InAl3N4 (R3m, rhombohedral), (0001) plane strained biaxially by +2.4% by DFT (PBEsol) → energy relative to the unstrained structure 15.46 meV atom⁻¹, mean biaxial stress (tension positive) 8.748 GPa
AuTlI2Br2 (C2/c, monoclinic) by rVV10 → theoretical E_g 0.25 eV
Na2ScInI4Br2 (P-1, triclinic) by LC-ωPBE → theoretical E_g 7.39 eV
SiSn (P63mc, hexagonal), (0001) plane strained biaxially by -1% by r2SCAN meta-GGA → wavenumber of the lowest-lying optical phonon at the Brillouin zone centre (negative if imaginary) 37.35 cm^-1
TaCu (P4/mmm, tetragonal) by r2SCAN meta-GGA → in-plane ρλ product 5.085 10⁻¹⁶ Ω m², out-of-plane (c-axis) ρλ product 15.48 10⁻¹⁶ Ω m²
MoW3C4 (Cm, monoclinic) by PBEsol+DMFT → maximum long-time d-shell magnetic moment in the paramagnetic phase 0.093 μ_B, largest instantaneous d-electron local moment 1.723 μ_B, m*/m_band 1.027
CdPbSnSe2Te (Imm2, orthorhombic) by DFT-LDA → DOS near E_F (about ±0.4 eV) 0.137 states/eV per atom
Sn2SiGeSe6 (R3, rhombohedral) by AM05 → theoretical E_g 0.00 eV
Ba3MoO6 (C2/m, monoclinic), (001) plane strained biaxially by -0.75% by DFT (PBEsol) → theoretical E_g 1.96 eV
rock-salt RbCl (Fm-3m, cubic) by r2SCAN meta-GGA → cell volume per atom 36.1 A^3/atom [experiment: volume 35.60 Å³/atom (diffraction)]
W2Cr3Mo (Amm2, orthorhombic) by HSE06 hybrid DFT → cell volume per atom 13.6 A^3/atom
Sr2CaSnTe4 (P2/m, monoclinic) by r2SCAN meta-GGA → a-axis lattice constant 8.030 Å, lattice constant b 4.632 Å, c-axis length 8.045 Å, theoretical density 4.968 g/cm3, average nearest-neighbor distance 3.251 Å, lattice angle β of the conventional cell 109.4 °
Zr4CdGa (I422), -2% uniaxial strain along [110] by DFT (PBEsol) (remark: without LO-TO splitting) → highest optical phonon frequency at Γ 247 cm^-1
Zn2Ge2P2SbAs (P1), +1.6% biaxial strain in the (001) plane by HSE06 hybrid DFT → theoretical E_g 1.05 eV
Pb4Se2STe (Cmmm, orthorhombic) by revM06 → theoretical E_g 2.20 eV
Y2HfIn2 (Immm, orthorhombic) by DFT (PBEsol) (remark: without LO-TO splitting) → highest optical phonon frequency at Γ 186 cm^-1
Pb6SnS7 (R-3m, rhombohedral) by DFT (PBEsol) (remark: without LO-TO splitting) → highest optical phonon frequency at Γ 234 cm^-1
In2GaAlP4 (Pm, monoclinic), uniaxial strain ε = -3% along [010] by PET-OMAD-S (machine-learned potential) → cell volume per atom 22.5 A^3/atom
cinnabar (HgS) (P3221, trigonal) by PET-OMAD-S (machine-learned potential) → cell volume per atom 23.2 A^3/atom [experiment: volume 23.55 Å³/atom (diffraction)]
SnGeSi6 (P-42m, tetragonal), (001) plane strained biaxially by -2.4% by r2SCAN meta-GGA (remark: doubtful: the gap is so narrow that the bands may be crossed or inverted) → theoretical E_g (direct) 0.053 eV
VPt (P4/mmm), +2% biaxial strain in the (001) plane by MEAM (force field) (remark: without LO-TO splitting) → highest optical phonon frequency at Γ 566 cm^-1
ZrTiO2 (P321, trigonal) by AM05 → cell volume per atom 11.4 A^3/atom
Na2Be2PAs (P-6m2, hexagonal) by DFT (PBEsol) → static dielectric constant 12.0
IrPtSn4 (P4/mmm, tetragonal) by MS-B86bl → DOS near E_F (about ±0.2 eV) 0.253 states/eV per atom